First-principles data

MgNiH₂ [#123] by r²SCAN -> energy of formation -0.20 eV/atom
NbGe2 [P6222], (11-21) surface by r²SCAN -> surface energy 1.49 J/m2
NaTi3RuV2O14 [Cm] by r2SCAN+U (remark: the magnetic order is undecided) -> largest atomic moment 1.14 μB, magnetisation 0.00 T
Cd₄P₂I₃ [#205] by HSE06 -> calculated least direct gap 2.60 eV
LaLuMg₂ [#225] by r²SCAN -> energy of formation -0.08 eV/atom
SrMo₂O₄ [#11] by r²SCAN -> net moment 0.00 μB/atom
LaRhO3 [Pnma], species: H2O by r2SCAN+rVV10 -> energy given off on taking up H2O 0.95 eV per molecule, mass that the first step takes up as H2O 12.4 %
Fe₂GeS₄ (iron germanium sulfide) [#111] by r2SCAN+rVV10 -> volume 20.0 Å³/atom
CuGeC [P3] by r²SCAN -> energy of formation 0.07 eV/atom
Co₃RhIn₄ [#229] by r²SCAN -> volume 15.9 Å³/atom
Mn₂NF [#63] by r²SCAN -> volume 11.9 Å³/atom
beta-germanium nitride by the RPA on the bulk modulus (on r2SCAN's orbitals) -> bulk modulus by the RPA 202 GPa; vs lab value: bulk modulus = 218 GPa (β)
RuAs₄ [#23], nonmagnetic calculation by r2SCAN+rVV10 -> density 6.52 g/cm³, cohesive energy 3.95 eV/atom, states at Fermi level 0.402 per eV per atom
YCu₂ [#74] by MS2 -> volume 17.4 Å³/atom; vs lab value: volume = 18.07 Å³/atom (diffraction)
Li₃PO₄ (lithium phosphate) [#62] by G0W0 with the Bethe-Salpeter equation (from r2SCAN) -> calculated optical gap by G0W0 and the Bethe-Salpeter equation 8.49 eV, energy of the lowest direct exciton by G0W0 and the Bethe-Salpeter equation 8.49 eV, calculated binding energy of the exciton that the optical gap counts 1.29 eV; vs lab value: optical gap = 8.37 eV (single crystal, 78 K, optical absorption edge at K = 100 cm-1)
NiTcO3 [R-3] by r2SCAN+U -> shear modulus 60 GPa, Young's modulus 163 GPa
Ca₄AuSb₃ [#43] by r²SCAN -> calculated least direct gap 1.21 eV
Hf₂VN₄ [#12] by r²SCAN -> density 8.75 g/cm³, energy above competing phases 36 meV/atom, cohesive energy 6.82 eV/atom
NiAs-type manganese arsenide by r²SCAN -> net moment 1.82 μB/atom; vs lab value: saturation moment per atom = 1.7 μB (hexagonal NiAs-type, single crystal, 0 K, magnetization)
Sc₂SbTe₅ [#6] by r2SCAN+rVV10 -> calculated least direct gap 0.19 eV
Ta₂O₄(CO₃) [#14] by r2SCAN+rVV10 -> density 7.15 g/cm³, energy above competing phases -10 meV/atom, cohesive energy 7.05 eV/atom
V2Mn3Ga [P-3m1] by r²SCAN -> calculated band gap 0.00 eV
CrGe₂ [#62] by r²SCAN -> shear modulus 77 GPa, Young's modulus 174 GPa
Ca₂YP [#156] by r²SCAN -> net moment 0.04 μB/atom